Simulation summary

Calculations on Hf4TiS6Se4 (P3m1) (-0.5% [1-100] uniaxial strain) with r2SCAN+D3(BJ) yield a strain energy Es of 0.240 meV atom⁻¹ and a uniaxial stress σ (positive in tension) of -0.671 GPa.
Calculations on AlB2N3 (I-4m2) (under 6 GPa pressure) with DFT-PBEsol yield a lowest optical phonon frequency at Γ (imaginary shown as negative) of 330.1 cm⁻¹, a κl,avg (300 K) of 218.9 W/m-K, a phonon thermal conductivity κph in the plane normal to c at 300 K of 253.0 W/m-K and a lattice thermal conductivity (κxx + κyy + κzz)/3 at 300 K with one isotope per element of 234.5 W/m-K.
Calculations on L12 PtNi3 (Pm-3m) with HSEsol yield an average DOS within approximately ±0.4 eV of the Fermi level of 0.491 states/eV per atom, a spin polarization near the Fermi level of -54.39 % and a maximum local spin moment of 0.949 Bohr magnetons.
Calculations on BaAu2SnS2Se2 (C2) (on the lattice of BaAg2SnS2Se2) with DFT-PBEsol yield a lowest optical phonon frequency at Γ (imaginary shown as negative) of 34.53 cm⁻¹.
Calculations on Ti2Ru3Ga (P4/mmm) with DFT-PBEsol yield an elastic modulus C44 of 88.69 GPa, a ν_VRH of 0.296, a polycrystalline P-wave velocity of 6.372 km s⁻¹, a polycrystalline transverse sound velocity of 3.429 km s⁻¹ and an elastic-constant Debye temperature TD of 474.4 K.
Calculations on Na2Li2CaP2 (R-3m) with SG4 yield a bulk modulus B of 38 GPa.
With DFT-HSE06, we obtain for Ba2Zn2SiGe (P-6m2) a V/N of 27.6 Å^3/atom.
Calculations on tristrontium aluminate (I4/mmm) with mTASK yield a directionally averaged hole effective mass (harmonic mean) of 1.062 m_0.
Calculations on Mg2RhAl3 (R-3m) with DFT-PBEsol yield a V/N of 16.6 Å^3/atom.
Calculations on Bi2CrAlO6 (R3) with DFT-PBEsol yield a heat of formation of -1.88 eV per atom.
Calculations on GdRbO2 (R-3m) with DFT-PBEsol (remark: without LO-TO splitting) yield an ω_max(Γ) of 482 cm⁻¹.
Calculations on In2GaAl2As5 (R3m) with PET-MAD-S 1.6 (machine-learned potential) yield a lowest optical phonon frequency at Γ (imaginary shown as negative) of 36.46 cm⁻¹, a κl,avg (300 K) of 18.70 W/m-K, a phonon thermal conductivity κph in the plane normal to c at 300 K of 22.44 W/m-K and a lattice thermal conductivity (κxx + κyy + κzz)/3 at 300 K with one isotope per element of 18.76 W/m-K.
With DFT-r2SCAN, we obtain for silver(II) sulfate (P-1) (-1.5% biaxial strain parallel to (010)) a lowest optical phonon frequency at Γ (imaginary shown as negative) of 67.69 cm⁻¹.
Calculations on pyrite-type SiN2 with PET-MAD-S 1.6 (machine-learned potential) yield a V/N of 7.3 Å^3/atom.
With DFT-HSE06, we obtain for SnGe9Si2 (P3m1) a calculated bandgap energy of 0.00 eV.
Calculations on CaPbSe2 (R-3m) with DFT-r2SCAN yield a D_calc of 5.994 g cm⁻³, a ⟨dNN⟩ of 3.013 Å, a unit cell dimension a of 4.282 Å, a lattice constant c of 21.21 Å and an average Ca-site bond length (6 nearest neighbors) of 2.985 Å.
Calculations on In6AlAs6Sb (R3m) (under 4 GPa pressure) with DFT-PBEsol yield a V/N of 26.5 Å^3/atom.
With DFT-r2SCAN, we obtain for Al4PAs2Sb (P-42m) (-1.2% [110] uniaxial strain) (remark: without LO-TO splitting) an ω_max(Γ) of 403 cm⁻¹.
With rVV10, we obtain for HfWSe2Te2 (P-6m2) a V/N of 25.6 Å^3/atom.
Calculations on K3NaS4O10 (Pm) with r2SCAN+D3(BJ) yield a calculated bandgap energy of 3.73 eV.
Calculations on alpha-PbO2-type germanium dioxide with HSEsol yield a calculated direct gap Eg,dir of 3.912 eV. In the lab, GeO2 (rutile, P42/mnm) shows a band gap of 4.68 eV (10 K, optical absorption).
With DFT (LDA), we obtain for anatase (titanium dioxide) a calculated bandgap energy of 2.04 eV. In the lab, it shows a band gap of 3.2 eV (anatase).
With TPSS, we obtain for alpha-quartz silica (P3221) (under 1.5 GPa pressure) a V/N of 13.0 Å^3/atom. In experiments on SiO2 (P3121) at ambient pressure, the volume is 12.58 Å³/atom (diffraction).
Calculations on ditungsten nitride (P63/mmc) (-0.8% biaxial strain parallel to (0001)) with DFT-r2SCAN yield a unit cell dimension a of 2.829 Å, a lattice constant c of 10.37 Å, a D_calc of 17.64 g cm⁻³, a ⟨dNN⟩ of 2.173 Å, a shortest bond length from N to its first coordination sphere of 2.173 Å and a distance from nitrogen to the furthest atom in its first coordination sphere of 2.173 Å. Experiment gives unstrained W2N (cubic, Fm-3m) a density of 17.7 g/cm³.
Calculations on Ti3Rh2Pt (P4/mmm) with PET-MAD-S 1.6 (machine-learned potential) yield a V/N of 15.0 Å^3/atom.
Calculations on chalcopyrite zinc silicon arsenide (under 1 GPa pressure) with SevenNet-0 (machine-learned potential) yield a V/N of 22.1 Å^3/atom.
With HSEsol+SOC, we obtain for strontium scandate (Cmcm) a calculated direct gap Eg,dir of 4.492 eV.
Calculations on Li2H4O2BrI (Pmm2) (-1% uniaxial strain along [001]) with mTASK yield a calculated direct gap Eg,dir of 7.227 eV.
With DFT-HSE06, we obtain for rubidium hydrosulfide (R3m) a calculated bandgap energy of 4.22 eV.
With DFT (LDA), we obtain for YNi3Cu2 (P6/mmm) a heat of formation of -0.30 eV per atom.
Calculations on BeZnSnPbBi4 (I-4) with DFT-r2SCAN yield a V/N of 33.4 Å^3/atom.
With PBEsol+D3, we obtain for LiSrP (P-6m2) a calculated bandgap energy of 0.77 eV.